Cd4HgS2Te3 (space group Cm), +1% biaxial strain in the (100) plane; GGA-PBE (remark: doubtful: the gap is so narrow that the bands may be crossed or inverted); calculated E_gap: 0.13 eV
Zr4CN3 (space group Cmmm), uniaxial strain ∥ [001]: -2%; SCAN; calculated E_gap: 0.00 eV
ordered In0.5Al0.5P0.5Sb0.5 (space group P-4m2); GGA-PBEsol (remark: doubtful: the gap is so narrow that the bands may be crossed or inverted); calculated E_gap: 0.14 eV
Ti4GeC3 (space group P-43m); HSE; calculated E_gap: 0.00 eV
ordered W0.5Mo0.5N (space group P-3m1), uniaxial strain ∥ [0001]: +3%; GGA-PBE; calculated E_gap: 0.00 eV
AuGaSe2 (space group P3m1), under an applied pressure of 1 GPa; LDA; calculated E_gap: 0.00 eV
RbYMo2O6 (space group P4/mmm), on the lattice of RbYV2O6; r²SCAN; calculated E_gap: 0.00 eV
CdGeO2Br2 (space group Pmm2), under an applied pressure of 6 GPa; LDA (remark: doubtful: the gap is so narrow that the bands may be crossed or inverted); calculated E_gap: 0.06 eV
Sn3S4Se2 (space group C2/m), C2/m atomic arrangement with 39% mixed pairs; HSE06+D3(BJ); calculated E_gap: 1.51 eV
ordered Ge0.5Si0.5C (space group P-6m2), -0.75% (0001) biaxial strain; PBEsol+D3(BJ); calculated E_gap: 1.28 eV
In2AlAsSb2 (space group P3m1), under an applied pressure of 6 GPa; GGA-PBEsol; calculated E_gap: 0.00 eV
HfWTi2O8 (space group Pmmm); SCAN; calculated E_gap: 0.00 eV
ordered Sn0.5Ge0.5S0.5Se0.5 (space group Pm), +2% (001) biaxial strain; HSE06@PBE; calculated E_gap: 1.32 eV
ilmenite-type NaNbO3 (space group R-3), -2% uniaxial strain along [11-20]; GGA-PBE; calculated E_gap: 4.02 eV; vs measured: unstrained NaNbO3 (Pbcm): band gap 3.4 eV (approximate typical value)
wurtzite aluminium phosphide (space group P6_3mc); LDA (VWN); calculated E_gap: 1.80 eV; vs measured: AlP (F-43m): band gap 2.49 eV
Cd2MgSeTe2 (space group P3m1), -1% (0001) biaxial strain; PBE0@PBE; calculated E_gap: 1.85 eV
stishovite (SiO2) (space group P42/mnm); HSEsol; calculated E_gap: 7.46 eV; vs measured: optical gap 8.75 eV (single crystal, 290 K, optical absorption threshold)
TaTiC2 (space group P4/mmm), under an applied pressure of 15 GPa; LDA+SOC; calculated E_gap: 0.00 eV
aluminum oxide (Al2O3) (space group Pnnm), under an applied pressure of 8 GPa; GW (G0W0 from PBEsol); calculated E_gap: 6.32 eV; vs measured: Al2O3 (phase not stated) at ambient pressure: band gap 8.7 eV (approximate value)
zincblende zinc sulphide, +2% (111) biaxial strain; GW (G0W0 from LDA); calculated E_gap: 2.91 eV; vs measured: ZnS (sphalerite, F-43m): band gap 3.8 eV (p-type)
ordered Hf0.5Ti0.5MoO4 (space group P2/m), uniaxial strain ∥ [001]: +1.5%; HSE; calculated E_gap: 0.00 eV
InBN2 (space group P3m1), under an applied pressure of 4 GPa; GGA-PBEsol; calculated E_gap: 0.81 eV
ordered Sn0.75Ge0.25S0.5Se1.5 (space group P-3m1), +0.8% (0001) biaxial strain; PBE0@PBE; calculated E_gap: 1.19 eV
ordered GaTe0.5Se0.5, two-dimensional (2D) nanosheet, biaxial strain ε∥ = +2%; HSE; calculated E_gap: 2.07 eV